tetragonal Ta-W-Pb compound Ta11W5Pb (#129); r2SCAN+rVV10; magnetic moment 0.0 μ_B/atom
trigonal CaMgPI (#164); HSE06 hybrid DFT; magnetic moment 0.0 μ_B/atom
Ba3Ga3Ti2NbO14 (P321); GGA-PBEsol; magnetic moment 0.0 μ_B/atom
RbAu(OH)4 (I222); r2SCAN+rVV10; magnetic moment 0.0 μ_B/atom
CsBa6ScRu4O18 (P-3m1); r2SCAN+rVV10; magnetic moment 0.0 μ_B/atom
Fe2P (R-3m); r2SCAN meta-GGA; magnetic moment 0.0 μ_B/atom; vs experiment: Fe2P (hexagonal, P-62m): saturation moment per atom = 0.98 μB
orthorhombic MoPO4 (#63); r2SCAN meta-GGA; magnetic moment 0.0 μ_B/atom
monoclinic KYGeS3 (#11); r2SCAN+rVV10; magnetic moment 0.0 μ_B/atom
MoRh2 (Cmcm); r2SCAN meta-GGA; magnetic moment 0.0 μ_B/atom
rhombohedral Tl4Ru4O13 (thallium ruthenium oxide) (#166); r2SCAN meta-GGA; magnetic moment 0.0 μ_B/atom
W2Te2SeS (P21/c); r2SCAN+rVV10; magnetic moment 0.0 μ_B/atom
Nb3VO6(SO4)4 (P-1); r2SCAN+rVV10; magnetic moment 0.0 μ_B/atom
monoclinic Mg2ZnBeTe4 (magnesium zinc beryllium telluride) (#8); r2SCAN+rVV10; magnetic moment 0.0 μ_B/atom
cubic Ba2BiAlO6 (barium bismuth aluminum oxide) (#225); r2SCAN+rVV10; magnetic moment 0.0 μ_B/atom
rhombohedral GaMoTe2S (#160); r2SCAN+rVV10; magnetic moment 0.0 μ_B/atom
trigonal CsBa6Ru5O18 (cesium barium ruthenium oxide) (#164); r2SCAN+rVV10 (remark: the magnetic order is undecided); magnetic moment 0.0 μ_B/atom
MgCu2-type ScNi2; r2SCAN meta-GGA; magnetic moment 0.0 μ_B/atom
hexagonal Th-Hf-Pd compound ThHfPd6 (#194); r2SCAN meta-GGA; magnetic moment 0.0 μ_B/atom
Nb3Fe3Al2 (P63/mmc); r2SCAN meta-GGA; magnetic moment 0.3 μ_B/atom
Ba3Ti2O6(O2) (C2/m); r2SCAN+U+rVV10; magnetic moment 0.0 μ_B/atom
HfMnP (Pnma); r2SCAN meta-GGA; magnetic moment 0.7 μ_B/atom; vs experiment: saturation moment per atom = 0.6667 μB (orthorhombic TiNiSi-type, 2 K, magnetometry)
Li3Ge (R-3m); r2SCAN meta-GGA; magnetic moment 0.0 μ_B/atom
tetragonal Hf-Au compound HfAu2 (#139); r2SCAN meta-GGA (remark: the magnetic order is undecided); magnetic moment 0.1 μ_B/atom
ZrTi5O12 (Cm); r2SCAN meta-GGA; magnetic moment 0.0 μ_B/atom